First-principles data

According to HSE06, the (100) surface plane of orthorhombic Ni1 O3 Se1 (Pnma) (8.8 Å film) (remark: not the ground state) has a net spin moment of 0.40 μB/atom.
At the r²SCAN+SOC level, the (010) surface plane of orthorhombic Nb2 Ta1 (Cmmm) (13.9 Å film) shows an E_vac − EF of 4.70 eV.
According to r2SCAN, the (110) surface plane of tetragonal Ag1 Ru1 Sc1 Zr1 (P4mm) (4.5 Å film) has a density of states N(E) averaged over approximately EF ± 0.2 eV of 0.680 states/eV per atom.
According to PBEsol, Ge substituting for Sb in Sc2SbO2 (I4/mmm) (1 in 5) has a density of states N(E) averaged over approximately EF ± 0.4 eV of 0.158 states/eV per atom.
According to r²SCAN+rVV10, Nb substituting for Pt in TiSnPt2Se8 (P-1) (1 in 4) has a unit-cell parameter a of 3.650 Å, a lattice parameter b of 6.463 Å, a lattice parameter c of 12.28 Å, an average distance from the dopant site to its 6 nearest neighbors of 2.635 Å and an atomic volume change ΔΩ/Ω0 of 2.294 %.
At the r2SCAN level, a neutral manganese monovacancy (v_Mn) in monoclinic Mn1 Se3 V1 (Pm) (30-atom cell) (remark: doubtful: the cells may be in different spin or electronic states, so their differences needn't come from the stated change) shows a density of states N(E) averaged over approximately EF ± 0.4 eV of 0.513 states/eV per atom, an electron spin polarization in an energy window around EF of 6.40 % and a net μ_spin per cell of 3.574 Bohr magnetons.
At the r2SCAN level, the (110) surface of HfNbMnCo (F-43m) (8.7 Å film) shows a surface energy of 2.20 J/m^2.
At the HSE06 level, Ruddlesden-Popper Sr2TiO4 shows a cell volume per atom of 13.5 A^3/atom. In the lab, it shows a volume of 13.58 Å³/atom (diffraction).
At the HSE06 level, the (010) surface plane of imiterite (Ag2HgS2) (11.8 Å film) shows a theoretical VBM–CBM gap of 1.67 eV.
According to HSE06, an aluminum substitutional on platinum (Al_Pt) in CaCl2-type PtO2 (1 in 8) has a theoretical widest DOS gap near the Fermi level EF of 1.637 eV and a theoretical energy gap between occupied and unoccupied states of 0.000 eV. Experimentally, PtO2 (P-3m1) has a band gap of 1.3 eV (film, optical).
According to r2SCAN, Ca2SiTe2Se2 (Cmmm) has a GH of 21.46 GPa, a Young's modulus (Voigt–Reuss–Hill average) of 53.39 GPa, a maximum phonon frequency at Γ (simulation cell) of 313.6 cm-1, a polycrystalline Poisson's ratio ν (Hill average) of 0.244, a polycrystalline longitudinal elastic wave velocity vl of 3.986 km s⁻¹ and an isotropic aggregate VS of 2.320 km s⁻¹.
According to LDA, a neutral oxygen interstitial (O_i) in tetragonal Ni4 Pd4 Pt1 (I4/mmm) (27-atom cell) has a density of states N(E) averaged over approximately EF ± 0.4 eV of 1.540 states/eV per atom, an electron spin polarization in an energy window around EF of -47.88 %, a net μ_spin per cell of 13.83 Bohr magnetons and a maximum local spin moment of 0.788 Bohr magnetons.
According to HISS, a neutral germanium monovacancy (V_Ge) (site 1 of 12) in monoclinic ordered Sn0.125Ge0.75Si0.125 (Cm) (32-atom cell) has a density of states N(E) averaged over approximately EF ± 0.4 eV of 0.103 states/eV per atom.
At the optPBE-vdW level, Al substituting for Si in LaPdSi (P63/mmc) (1 in 8) shows an energy of substitution of 0.49 eV.
According to optB86b-vdW, a sheet of monoclinic Hf2 Se4 Te2 Ti1 (C2/m) (2 layers) has an E_vac − EF of 5.23 eV.
At the r2SCAN level, a neutral aluminum monovacancy (V_Al) in orthorhombic Al2 Mn1 (Fddd) (24-atom cell, Al-rich) shows a defect formation enthalpy ΔHf of 1.21 eV.